DFT results

Q: What does RS-DDH give for N$_{\mathrm{O}}$ (site 2 of 2) in germanium oxide (space group I$\bar{4}$) (1 out of 24)?
A: The calculated largest spacing between adjacent energy levels near the Fermi level is 5.519 eV, the calculated ε(lowest unoccupied) − ε(highest occupied) is 5.519 eV, the M$_{tot}$ per cell is 1 μ_B and the maximum local spin moment is 0.700 μ_B.
Measurements on undoped GeO2 (rutile, P42/mnm) find a band gap of 4.6 eV (single crystal, spectroscopic ellipsometry).

Task: estimate the rVV10 result for TiS$_2$I$_2$ (space group P$\bar{1}$).
Answer: V/N 28.6 Å3/atom

Task: estimate the r²SCAN result for the (100) surface of PbFCl-type terbium oxychloride (3.9 Å slab).
Answer: maximum local spin moment 5.841 μ_B

Q: What does r2SCAN+rVV10 give for Vac$_{\mathrm{Ni}}^{×}$ in Heusler Ni$_2$CuSb (32-atom supercell)?
A: The DOS near E$_F$ (about ±0.4 eV) is 0.489 states/eV per atom.

Q: What does HSE12s give for the Pt-Sn compound Pt$_3$Sn (space group P6$_3$/mmc)?
A: The calculated band gap E$_g$ is 0.00 eV.

Task: estimate the vdW-DF result for Vac$_{\mathrm{Sc}}^{×}$ (site 3 of 3) in Sc$_5$NO$_5$ (space group C2/m) (33-atom supercell).
Answer: DOS near E$_F$ (about ±0.4 eV) 0.204 states/eV per atom

Task: estimate the GGA-PBEsol result for the Mg-Pt-Cu compound Mg$_4$PtCu (space group I422).
Answer: DOS near E$_F$ (about ±0.2 eV) 0.432 states/eV per atom, arithmetic mean of the Voigt and Reuss shear moduli 29.68 GPa, Hill Young's modulus E$_H$ 78.26 GPa, elastic constant C$_{11}$ 95.66 GPa, elastic constant C$_{12}$ 75.21 GPa and elastic constant C$_{13}$ 41.53 GPa

Q: What does HSE give for In$_4$Ga$_2$P$_3$Sb$_3$ (space group P1)?
A: The calculated largest spacing between adjacent energy levels near the Fermi level is 0.795 eV and the calculated ε(lowest unoccupied) − ε(highest occupied) is 0.795 eV.

Q: What does GGA-PBEsol give for Co$_{\mathrm{Y}}^{×}$ in YCoF$_5$ (yttrium cobalt fluoride) (space group C2/c) (28-atom supercell) (remark: doubtful)?
A: The calculated largest spacing between adjacent energy levels near the Fermi level is 0.416 eV.

Task: estimate the HSE result for the (11$\bar{2}$0) surface of ordered PbS$_{0.2}$Te$_{0.8}$ (space group R$\bar{3}$m) (9.0 Å slab).
Answer: surface energy σ 0.22 J m-2

Task: estimate the GGA-PBEsol result for the (110) surface of Ir-In-Al compound Ir$_3$InAl$_2$ (space group P4/mmm) (10.5 Å slab).
Answer: DOS near E$_F$ (about ±0.2 eV) 0.453 states/eV per atom

Task: estimate the SOGGA11 result for Y4Fe4InGa (space group C2/m).
Answer: E$_f$ -0.33 eV per atom

Q: What does MEAM (force field) give for the Mn-Co compound MnCo$_4$ (space group I4/m) (remark: without LO-TO splitting)?
A: The top zone-centre optical mode is 247 1/cm.

Task: estimate the r2SCAN+D3(BJ) result for Ga$_{\mathrm{Se}}$ (site 1 of 2) in selenium disulfide (space group P1) (1 out of 12) (remark: doubtful: it includes the strain energy of another functional's geometry).
Answer: substitution energy 0.20 eV

Task: estimate the HISS result for the (11$\bar{2}$0) surface of Au-Ag-Zn compound Au$_2$AgZn (space group R$\bar{3}$m) (13.1 Å slab).
Answer: calculated band gap E$_g$ 0.00 eV

Q: What does r2SCAN-L give for B11 TiAg (space group P4/nmm)?
A: The DOS near E$_F$ (about ±0.4 eV) is 0.576 states/eV per atom.